Simulation summary

Experimentally, WNi4 (alloy, Fm-3m) has a Young's modulus of 253 GPa (film, nanoindentation).
Q: What does DFT-PBE give for D1a WNi<sub>4</sub>?
A: The shear modulus is 98 GPa and the Young's modulus is 258 GPa.

Q: What does DFT-r2SCAN give for Ca<sub>2</sub>YFe<sub>2</sub>N<sub>5</sub> (Immm)?
A: The shear modulus is 77 GPa and the Young's modulus is 196 GPa.

Task: estimate the DFT-r2SCAN result for Cu<sub>6</sub>GaGe (Pmm2).
Answer: shear modulus 54 GPa and Young's modulus 145 GPa

Q: What does DFT-r2SCAN give for LiReO4 (F-43m)?
A: The shear modulus is 6.3 GPa and the Young's modulus is 17 GPa.

Q: What does DFT-r2SCAN give for YNiPb (Pnma)?
A: The shear modulus is 39 GPa and the Young's modulus is 102 GPa.

Task: estimate the DFT-r2SCAN result for YRu<sub>2</sub>Si<sub>2</sub> (I4/mmm).
Answer: shear modulus 88 GPa and Young's modulus 223 GPa

Task: estimate the DFT-PBE result for MgVH<sub>4</sub> (R-3m) (nonmagnetic calculation).
Answer: shear modulus 57 GPa and Young's modulus 146 GPa

Q: What does DFT-r2SCAN give for Heusler Cu<sub>2</sub>ZrAl (Fm-3m)?
A: The shear modulus is 55.3 GPa and the Young's modulus is 147 GPa.

Task: estimate the DFT-r2SCAN result for Li<sub>2</sub>RuZn<sub>3</sub> (P-3m1).
Answer: shear modulus 33 GPa and Young's modulus 88 GPa

Task: estimate the DFT-r2SCAN result for EuTa<sub>4</sub>N<sub>5</sub> (P6<sub>3</sub>/mmc).
Answer: shear modulus 204 GPa and Young's modulus 496 GPa

Task: estimate the r²SCAN+U result for brannerite-type manganese metavanadate.
Answer: shear modulus 46 GPa and Young's modulus 117 GPa

Task: estimate the DFT-r2SCAN result for YbBe2As2 (P-3m1).
Answer: shear modulus 52.6 GPa and Young's modulus 129 GPa

Q: What does r²SCAN+U give for CsVP2O7 (P21/c)?
A: The shear modulus is 43 GPa and the Young's modulus is 106 GPa.

Task: estimate the r²SCAN+U result for CeNiCl<sub>6</sub> (R-3).
Answer: shear modulus 16.3 GPa and Young's modulus 39 GPa

Task: estimate the DFT-r2SCAN result for LuAsS (Pnma).
Answer: shear modulus 63 GPa and Young's modulus 153 GPa

Task: estimate the DFT-r2SCAN result for sodium gallium hydride (Cmcm).
Answer: shear modulus 8 GPa and Young's modulus 19 GPa

Q: What does DFT-r2SCAN give for double perovskite LiPr<sub>2</sub>OsO<sub>6</sub>?
A: The shear modulus is 58 GPa and the Young's modulus is 150 GPa.

Q: What does r²SCAN+rVV10 give for Tm<sub>2</sub>Te<sub>4</sub>O<sub>11</sub> (C2/c)?
A: The shear modulus is 49 GPa and the Young's modulus is 122 GPa.

In the lab, HfNiSn (F-43m) shows a shear modulus of 65.9 GPa (half-Heusler, isotropic polycrystal, printed as c44, RUS) and a Young's modulus of 161.1 GPa (half-Heusler, polycrystal, hot-pressed, RUS).
Q: What does DFT-r2SCAN give for half-Heusler HfNiSn (F-43m)?
A: The shear modulus is 86.5 GPa and the Young's modulus is 215 GPa.

Q: What does DFT-PBE give for niningerite (magnesium sulfide)?
A: The shear modulus is 52 GPa and the Young's modulus is 126 GPa.

Q: What does DFT-r2SCAN give for GdRhBi (Pnma)?
A: The shear modulus is 32 GPa and the Young's modulus is 86 GPa.

Task: estimate the DFT-PBE result for BeIn<sub>2</sub>O<sub>4</sub> (Fd-3m).
Answer: shear modulus 76 GPa and Young's modulus 194 GPa

Experiment gives ZrO2 (monoclinic, P21/c) a shear modulus of 96.3 GPa (polycrystal, 298 K). Experiment gives ZrO2 (phase not stated) a Young's modulus of 205 GPa (298 K).
Q: What does DFT-PBE give for zirconia (Pbcn)?
A: The shear modulus is 66 GPa and the Young's modulus is 173 GPa.

Task: estimate the r²SCAN+rVV10 result for BaFeSi2O6 (I4/mmm).
Answer: shear modulus 31 GPa and Young's modulus 82 GPa

Experiment gives CoSi2 (Fm-3m) a Young's modulus of 160 GPa.
Q: What does DFT-r2SCAN give for cobalt disilicide (Cmce)?
A: The shear modulus is 120 GPa and the Young's modulus is 299 GPa.

Q: What does r²SCAN+rVV10 give for NaLaBe<sub>4</sub>N<sub>4</sub> (I4/mcm)?
A: The shear modulus is 46 GPa and the Young's modulus is 118 GPa.

Q: What does DFT-r2SCAN give for Mo<sub>2</sub>NiC<sub>2</sub> (I4/mmm)?
A: The shear modulus is 121.9 GPa and the Young's modulus is 318 GPa.

Q: What does DFT-r2SCAN give for Cu3SbS3 (R3c)?
A: The shear modulus is 20 GPa and the Young's modulus is 51 GPa.

Q: What does DFT-PBE give for Cs2NaLaF6 (Fm-3m)?
A: The shear modulus is 13.7 GPa and the Young's modulus is 35 GPa.

Task: estimate the DFT-r2SCAN result for Cr<sub>5</sub>BeB<sub>4</sub> (P4/m).
Answer: shear modulus 233.4 GPa and Young's modulus 555 GPa

Task: estimate the DFT-PBE result for Ta<sub>5</sub>ReRu<sub>4</sub> (R-3m).
Answer: shear modulus 57.3 GPa and Young's modulus 160 GPa

Experiment gives Si3N4 (Fd-3m) a shear modulus of 148 GPa (γ, spinel, nanoindentation) and a Young's modulus of 583.8 GPa (cubic spinel (gamma), ceramic, Brillouin scattering).
Q: What does DFT-PBE give for spinel silicon nitride?
A: The shear modulus is 247.5 GPa and the Young's modulus is 579 GPa.